DFT results

r2SCAN run on (100) tetragonal Cr8N surface in P42/mnm, no. 136, 12.4 Å slab finished: average distance from each atom to its closest neighbor = 2.106 Å, height difference between the highest and lowest nuclei in the film = 10.90 Å, min. internuclear distance = 1.843 Å
N12 run on monoclinic Na4GaI5 in C2/m, no. 12 finished: hole eff. mass (directional harmonic avg.) = 1.131 m₀
HSE12s run on (010) monoclinic In2ZrF6 surface in C2/m, no. 12, 7.7 Å slab finished: ionisation energy = 7.3 eV
HISS run on cubic Ba2MoCrO6 in Fm-3m, no. 225, substitutional Sc on the Mo site, 1 out of 4 finished: average DOS within approximately ±0.4 eV of the Fermi level = 0.074 states/eV per atom, spin polarization around the Fermi energy = -99.92 %, net spin magnetisation per cell = 11 μB, largest local magnetic moment (spin contribution) = 2.593 μB
vdW-DF-C09 run on tetragonal Pt6Cu3NiAl6 in I4mm, no. 107 (remark: doubtful: it includes the strain energy of another functional's geometry) finished: energy relative to the composition-weighted average of Pt3Cu2Al3 and Pt3Ni2Al3 in their P4mm forms = -14.79 meV/atom
SCAN+rVV10 run on (110) tetragonal Au4Al3 surface in I4/mmm, no. 139, 7.3 Å slab finished: work function Φ = 4.9 eV
HISS run on (100) tetragonal Cs2SbOF5 surface in I4mm, no. 107, 6.3 Å slab finished: ionisation energy = 7.8 eV
r2SCAN+SOC run on Pd5BiSe2, substitutional Sb on the Bi site in a sheet, 1 out of 4 finished: average DOS within approximately ±0.4 eV of the Fermi level = 0.533 states/eV per atom
PBEsol run on orthorhombic La2Ir4Ge3Si in C222, no. 21 finished: average DOS within approximately ±0.4 eV of the Fermi level = 0.534 states/eV per atom
r2SCAN+rVV10+SOC run on monoclinic In2SnBr2I2 in C2/m, no. 12 finished: calculated lowest direct band-gap energy E_dir = 1.687 eV
rev-vdW-DF2 run on (11-20) trigonal AgCu2 surface in P-3m1, no. 164, 6.7 Å slab (remark: doubtful) finished: work function Φ = 4.5 eV
HSE06 run on (100) orthorhombic In2Sn5 surface in Immm, no. 71, 6.7 Å slab finished: work function Φ = 4.1 eV
r2SCAN run on tetragonal RuIr3 in I4/mmm, no. 139, substitutional Co on the Ru site, 1 out of 8 (remark: doubtful) finished: substitution energy = 0.1 eV
r2SCAN run on zinc-blende InP, substitutional Au on the In site, 1 out of 16 finished: a = 5.885 Å, average distance from the impurity site to the 4 nearest atoms = 2.430 Å, volume change per atom = -1.112 %
r2SCAN+D3(BJ) run on monoclinic As in P21/c, no. 14 finished: atomic volume = 23 A^3/atom [experiment: As (R-3m): volume = 21.33 Å³/atom (78 K, diffraction)]
PBEsol run on CaV2O6 in C2/m finished: a = 10.63 Å, length of lattice vector b = 3.614 Å, c-axis length = 7.162 Å [experiment: a = 10.063, b = 3.674, c = 7.04 Å (powder, synchrotron X-ray diffraction, on the paper's own axes)]
PBEsol run on (101) tetragonal Zr5RuFe4 surface in P4/mmm, no. 123, 12.4 Å slab finished: average DOS within approximately ±0.2 eV of the Fermi level = 0.863 states/eV per atom, spin polarization around the Fermi energy = -0.44 %, largest local magnetic moment (spin contribution) = 2.539 μB
r2SCAN run on Mg2PtSn in P63/mmc, (0001) surface, 4.2 Å film (remark: doubtful) finished: work function Φ = 2.6 eV
HSE06 run on HgZn2Te3 in I-4m2, (100) surface, 8.8 Å film finished: ionisation energy = 5.5 eV
r2SCAN run on tetragonal Hf5Al11 in P4mm, no. 99, substitutional Zn on the Al site (site 2 of 7), 1 out of 22 finished: average DOS within approximately ±0.4 eV of the Fermi level = 0.337 states/eV per atom
PBEsol run on RhAsS in Pmn21 finished: formation enthalpy = -0.7 eV atom⁻¹
r2SCAN run on trigonal Cd7HgS8 in P3m1, no. 156, neutral S vacancy (site 8 of 8), 48-site supercell finished: calculated largest energy gap near the Fermi level = 1.126 eV, calculated HOMO-LUMO energy gap ΔE_HL = 1.126 eV
PBEsol+D3(BJ) run on tetragonal AgCuCdSiTe4 in I-4, no. 82, substitutional Pb on the Cu site, Pb doping level: 20% finished: calculated HOMO-LUMO energy gap ΔE_HL = 0.000 eV
DD-r2SCANH run on orthorhombic Pb4S3Se in Pmmm, no. 47, neutral antisite S on the Se sublattice, 32-site supercell finished: calculated largest energy gap near the Fermi level = 0.844 eV, calculated HOMO-LUMO energy gap ΔE_HL = 0.844 eV